DFT results

At the LAK level, scheelite-type CaMoO4 (#88) shows a lattice constant a of 5.245 Å and a lattice constant c of 11.461 Å. In the lab, CaMoO4 (I41/a) shows a = 5.24, c = 11.46 Å (H0_4). At the DFT (LDA) level, EuBiW2O9 (#62) shows a lattice constant a of 32.111 Å, a lattice constant b of 5.603 Å and a lattice constant c of 3.899 Å. In experiments on it, a = 32.295, b = 5.652, c = 3.985 Å (293 K, diffraction, on the paper's own axes). At the RPBE level, tetragonal WSi2 (#139) shows a lattice constant a of 3.243 Å and a lattice constant c of 7.897 Å. Measurements on it find a = 3.212, c = 7.88 Å (tetragonal). According to r²SCAN0, full-Heusler Ni2NbSn has a lattice constant a of 6.104 Å. In experiments on it, a = 6.162 Å (AlCu2Mn type, powder).